Crystal & Symmetry & System & experiment & Method & Remark & Volume [A^3/atom] \\
\hline
Al$_3$RuMn$_2$ & P4/mmm, no. 123 & - & - & PBEsol & - & 13 \\
Na2MnSnI6 & R3 & - & - & PBEsol & - & 36 \\
Na2Fe2OTe2 & I4/mmm & - & - & HSE06 & - & 20 \\
Ga$_3$Ba$_4$Si$_5$ & P3m1, no. 156 & - & - & r2SCAN & - & 26 \\
Hg$_4$Mg$_2$S$_3$Se$_3$ & P2/m, no. 10 & - & - & SevenNet-0 (machine-learned potential) & - & 23 \\
AgInSe$_2$ (silver indium selenide) & R$\bar{3}$m, no. 166 & - & AgInSe2 (I-42d): volume = 27.27 Å³/atom (diffraction) & r2SCAN+rVV10 & - & 22 \\
Pd$_2$PtSc & P4/mmm, no. 123 & pressure: 5 GPa & - & r2SCAN & - & 15 \\
NiAs-type CuSn & - & +2% (0001) biaxial strain & unstrained CuSn (P63/mmc): volume = 19.33 Å³/atom (diffraction) & r2SCAN+SOC & - & 19 \\
MoTaAs$_2$ & Imm2, no. 44 & -1% (100) biaxial strain & - & PBEsol & - & 16 \\
AlV$_2$ & I4/mmm, no. 139 & - & - & r2SCAN & - & 14 \\
Sn$_2$Ca$_4$TeSe$_5$ & C2/m, no. 12 & - & - & MACE-MPA-0 (machine-learned potential) & - & 28 \\
CdMg$_2$O$_3$ & P$\bar{3}$m1, no. 164 & -0.8% (10$\bar{1}$0) biaxial strain & - & PBEsol & - & 10 \\
Ag$_3$Pd$_5$ & Cmmm, no. 65 & [010] axis strained uniaxially by +1.6% & - & PET-OMAD-S (machine-learned potential) & - & 15 \\
AuCuGa2TeSe3 & Cm & - & - & PBEsol & - & 24 \\
RhMnFe$_2$La$_2$Si$_4$ & C222, no. 21 & - & - & PET-OMat-S (machine-learned potential) & - & 17 \\
Co$_8$B$_3$C & P422, no. 89 & - & - & r2SCAN & doubtful & 9 \\